- L10 PtPd (space group P4/mmm), -1.5% biaxial strain in the (001) plane, other dimensions held: DFT (PBEsol) (remark: without LO-TO splitting) highest optical phonon frequency at Γ 231 cm^-1
- rock-salt HfN (space group Fm-3m), on the lattice of ScN: PET-MAD-S 1.6 (machine-learned potential) (remark: without LO-TO splitting) highest optical phonon frequency at Γ 522 cm^-1
- cubic perovskite SrNbO3, -0.5% uniaxial strain along [110]: PET-OMAD-S (machine-learned potential) (remark: without LO-TO splitting) highest optical phonon frequency at Γ 617 cm^-1
- cesium sodium lanthanum chloride (space group P4/mmm, tetragonal): MACE-MPA-0 (machine-learned potential) (remark: without LO-TO splitting) highest optical phonon frequency at Γ 267 cm^-1
- Cs2InYBr6 (space group Fm-3m, cubic), on the lattice of Cs2NaYBr6: DFT (PBEsol) (remark: without LO-TO splitting) highest optical phonon frequency at Γ 217 cm^-1
- Zn2TeS (space group P4/mmm, tetragonal): DFT (PBEsol) (remark: without LO-TO splitting) highest optical phonon frequency at Γ 189 cm^-1
- ZrMoCoSi2 (space group I-4m2): MACE-MPA-0 (machine-learned potential) (remark: without LO-TO splitting) highest optical phonon frequency at Γ 474 cm^-1
- Ba4CaSn5O15 (space group P4/mmm): MACE-MPA-0 (machine-learned potential) (remark: without LO-TO splitting) highest optical phonon frequency at Γ 751 cm^-1
- GeAsSe, 2D slab, +1% biaxial strain in its plane: PET-MAD-S 1.6+D3(BJ) (machine-learned potential) (remark: without LO-TO splitting) highest optical phonon frequency at Γ 310 cm^-1
- BaFe2PBi (space group I4mm, tetragonal): MACE-MPA-0 (machine-learned potential) (remark: without LO-TO splitting) highest optical phonon frequency at Γ 371 cm^-1
- Al4As3Sb (space group Pmm2, orthorhombic), -2.4% biaxial strain in the (100) plane: DFT-LDA (remark: without LO-TO splitting) highest optical phonon frequency at Γ 389 cm^-1
- YSc2InN4 (space group I-4m2, tetragonal): MACE-MPA-0 (machine-learned potential) (remark: without LO-TO splitting) highest optical phonon frequency at Γ 492 cm^-1
- hafnium monosilicide (space group Cmmm, orthorhombic), on the lattice of TiSi: PET-MAD-S 1.6 (machine-learned potential) (remark: without LO-TO splitting) highest optical phonon frequency at Γ 409 cm^-1
- La2BiAlO6 (space group P4/mmm): SevenNet-0 (machine-learned potential) (remark: without LO-TO splitting) highest optical phonon frequency at Γ 728 cm^-1
- Sn2Si3 (space group Cm, monoclinic), +2% biaxial strain in the (001) plane: DFT (PBEsol) (remark: without LO-TO splitting) highest optical phonon frequency at Γ 452 cm^-1
- NaCl-type silver iodide: DFT (PBEsol) (remark: without LO-TO splitting) highest optical phonon frequency at Γ 68 cm^-1; vs experiment: AgI (P63mc): highest zone-centre phonon = 112 cm⁻¹ (nanostructure, Raman scattering)